Computed values

ordered Ge0.25Si0.75O2 (C2), +2.4% biaxial strain in the (001) plane by SCAN → directionally averaged hole effective mass (harmonic mean) 2.407 m_0
ordered Hf0.75Ti0.25O2 (I-42m) by HSE06 → calculated energy band gap 5.05 eV
CuZn7O8 (Amm2) by r2SCAN → formation energy from the elements -1.47 eV atom⁻¹
Ti2Fe4SnC (P4/mmm) by PBE (remark: doubtful: the average over energy may be far from the value at the Fermi level itself, and can even change the other way) → electronic DOS in a window of about ±0.2 eV centered on the Fermi energy 0.278 states/eV per atom
Sb2Se2Te, sheet, +2.25% uniaxial strain in its plane, at right angles to a shortest lattice vector by r2SCAN+D4 → directionally averaged hole effective mass (harmonic mean) 0.674 m_0
WO3 (P4/nmm) by LDA → calculated energy band gap 0.54 eV; vs observed: WO3 (P21/c): band gap 2.6 eV (bulk)
ordered Sn0.75Ge0.25S2, 2D sheet, +2% uniaxial strain along a shortest lattice vector by PBEsol → in-plane lateral strain -0.502 %
ordered InSe0.75S0.25 (P3m1) by LDA → second-order elastic constant C13 14.07 GPa, second-order elastic constant C33 38.35 GPa, second-order elastic constant C44 8.65 GPa
Ta5Ge3 (I4/mcm) by PET-MAD-S 1.6 (machine-learned potential) → volume per atom 16.5 A^3/atom
Sc2CaZrO6 (R3) by PBE → ρ_calc 4.112 g/cm³, avg. NN distance r_NN 2.095 Å, unit-cell edge length a 5.513 Å, unit cell dimension c 14.60 Å, avg. NN distance at the Zr site (6 neighbors) 2.132 Å
Zn3S2Se (P3m1), P3m1 order with 17% unlike pairs by PET-OMat-S (machine-learned potential) → relative energy taking the P3m1 atomic ordering with 33% unlike-species pairs as zero -0.369 meV/atom
CoPd3 (P63/mmc), at 4 GPa by PBEsol → magnetization M 0.78 μB/atom; vs observed: CoPd3 (phase not stated) at ambient pressure: saturation moment per atom 0.85 μB (extrapolated to 0 K and infinite field, magnetic induction)
InScN2 (R3m) by TPSS → calculated energy band gap 1.24 eV
MoAg (P21/m) by EAM (force field) (remark: doubtful) → shear modulus (VRH average) 37.06 GPa, aggregate Young's modulus Y (VRH) 101.2 GPa, ν_H 0.365, aggregate compressional wave velocity V_P 4.240 km s⁻¹, polycrystalline transverse sound velocity 1.956 km s⁻¹, Θ_D (elastic) 252.8 K
Zr2CN (P4/mmm), -3% uniaxial strain along [001] by MACE-MPA-0 (machine-learned potential) → wavenumber of the lowest-lying optical phonon at the Brillouin zone centre (negative if imaginary) 183.0 cm⁻¹
SnSi3C2Ge2 (Cm) by GFN1-xTB (tight binding) → electronic DOS in a window of about ±0.2 eV centered on the Fermi energy 0.048 states/eV per atom
ordered Ge0.25Si0.75 (P3m1) by BLYP → calculated minimum direct band gap 0.583 eV
ZrSSe, 2D sheet, -1.6% biaxial strain in its plane by PBEsol → electron affinity χ 5.26 eV
gallium monoarsenide by r2SCAN → shear modulus (VRH average) 45.60 GPa, aggregate Young's modulus Y (VRH) 113.0 GPa, second-order elastic constant C11 115.3 GPa, second-order elastic constant C12 50.73 GPa, second-order elastic constant C44 57.46 GPa; vs observed: shear modulus 46.6 GPa, Young's modulus 116 GPa, C11 120 GPa, C12 53.8 GPa (zincblende, 300 K, recommended value), C44 59.107 GPa (single crystal, 298 K)
TaSSe, 2D sheet by r2SCAN (remark: doubtful) → vacuum work function 5.65 eV
WTaS3Se (P3m1), on the lattice of WReS3Se by PBE+D3(BJ) → electronic DOS in a window of about ±0.2 eV centered on the Fermi energy 0.405 states/eV per atom
ScCuS2 (P3m1), at 3 GPa by PBE → calculated energy band gap 0.84 eV; vs observed: ScCuS2 (P3m1) at ambient pressure: band gap 1.8 eV (optical absorption)
GaSBr (Pmmn) by LDA → wavenumber of the lowest-lying optical phonon at the Brillouin zone centre (negative if imaginary) 24.11 cm⁻¹
PbGeZr2O6 (P4/mmm) by PBEsol (remark: doubtful) → directionally averaged hole effective mass (harmonic mean) 1.722 m_0
wurtzite boron nitride by PBE → ρ_calc 3.452 g/cm³, avg. NN distance r_NN 1.567 Å, unit-cell edge length a 2.555 Å, unit cell dimension c 4.225 Å, avg. NN distance at the B site (4 neighbors) 1.571 Å; vs observed: density 3.487 g/cm³ (wurtzite), a = 2.55 Å (wurtzite, 300 K)
CdHgZn6S8 (P3m1) by PBE → conduction-band effective mass 0.17 m_0
ordered WSe1.5Te0.5 (P21/m) by PET-OMat-S+D3(BJ) (machine-learned potential) → bulk modulus 52 GPa
cubic hafnium(IV) oxide by PBE → calculated minimum direct band gap 3.798 eV; vs observed: HfO2 (monoclinic, P21/c): smallest direct gap 5.61 eV (powder, 300 K, diffuse reflectance)
PbSi2C3 (P3m1) by PBE → calculated minimum direct band gap 0.908 eV
Cr3GeO8 (Pmmm), on the lattice of Cr3SiO8 by LDA → electronic DOS in a window of about ±0.4 eV centered on the Fermi energy 0.369 states/eV per atom, spin polarisation near the Fermi level 84.97 %, largest atomic spin magnetic moment 2.004 μB
ordered In0.5Al1.5O3 (Cm) by PBE → conduction-band effective mass 0.34 m_0
MnCrGe2 (Fm-3m) by MACE-MPA-0 (machine-learned potential) → formation energy from the elements 0.11 eV atom⁻¹